Simulation summary

Ag₃GeF₇ (No. 160)
functional: DFT (PBEsol)
me*: 0.43 mₑ

NaAl₂S₃I (No. 8)
functional: DFT (PBEsol)
me*: 0.35 mₑ

Ba₃PbO₄ (No. 65)
functional: TPSS
remark: doubtful
me*: 0.67 mₑ

Cd₄ZnS₃Te₂ (No. 8)
functional: r2SCAN meta-GGA
me*: 0.12 mₑ

Zn₃Cd₅Se₄Te₄ (No. 8)
functional: r2SCAN meta-GGA
me*: 0.10 mₑ

Pb₄GaVO₈ (No. 65), at 2 GPa
functional: GAM
remark: doubtful
me*: 1.45 mₑ

Al2SSe2 (Cc)
functional: HSE06 hybrid DFT
me*: 0.26 mₑ

wurtzite InP (No. 186)
functional: optB86b-vdW
me*: 0.05 mₑ
expt.: InP (P63mc): electron mass = 0.078 m_e (nanostructure, along c, magneto-photoluminescence up to 29 T)

MgGe2Sn2O5 (Cm)
functional: HSE06 hybrid DFT
remark: doubtful: the cell's symmetry or starting geometry may have kept it from a lower structure
me*: 0.49 mₑ

N₂O (No. 62), at 2 GPa
functional: r2SCAN+D3(BJ)
me*: 1.83 mₑ

Mg₂Pb₂P₃As (No. 5)
functional: DFT-LDA
remark: doubtful: the gap is so narrow that the bands may be inverted
me*: 0.04 mₑ

AuInS₂ (No. 84), (001) plane strained biaxially by +1%, remaining dimensions unchanged
functional: r2SCAN meta-GGA
remark: doubtful: it relaxed to a cell whose proportions differ from the given one's by over 8%
me*: 1.93 mₑ

C₁₄H₁₈Au₂Cl₄N₂ (No. 12)
functional: r2SCAN+D3(BJ)
remark: doubtful
me*: 1.53 mₑ

Al₆Se₅S (No. 156), +1.5% equibiaxial strain in (0001)
functional: HSE06+D3
me*: 0.48 mₑ

AuGaCl₄ (No. 2)
functional: PBEsol+D3(BJ)
me*: 0.63 mₑ

Cd₃Mg₃Se₂Te₄ (No. 8)
functional: r2SCAN meta-GGA
me*: 0.16 mₑ

YIrH6 (R-3m)
functional: TASK
me*: 0.61 mₑ

BaMgF₄ (No. 63), uniaxial [010] strain of +1%
functional: DFT-LDA
me*: 0.49 mₑ

PbTa₂O₆ (No. 162)
functional: HSE06 hybrid DFT
me*: 0.84 mₑ

Rb₄HfTe₄ (No. 121)
functional: DFT (PBEsol)
me*: 0.67 mₑ

6H-SiC (No. 186)
functional: GLLB-SC
me*: 0.59 mₑ
expt.: electron mass = 0.61 m_e (6H)

SiCl₃ (No. 148)
functional: r2SCAN+D3(BJ)
remark: doubtful: two programs disagree under rev-vdW-DF2
me*: 1.44 mₑ

Lu₃YO₆ (No. 148)
functional: DFT (PBEsol)
me*: 0.41 mₑ

dolomite-type CdMgC₂O₆ (No. 148)
functional: HISS
me*: 0.96 mₑ